Simulation summary

- cubic Sr2NiWO6: GGA-PBEsol highest spin moment of any atom 1.573 μ_B; vs experiment: Sr2NiWO6 (tetragonal B-site ordered double perovskite, I4/m): ordered moment = 1.9 μB (for Ni, 1.5 K, neutron powder diffraction)
- cerussite (PbCO3) (Pnma, orthorhombic), with the lattice vectors of CaCO3: GGA-PBE average nearest-neighbor distance 1.516 Å, average distance from the Pb site to its 6 nearest neighbors 2.474 Å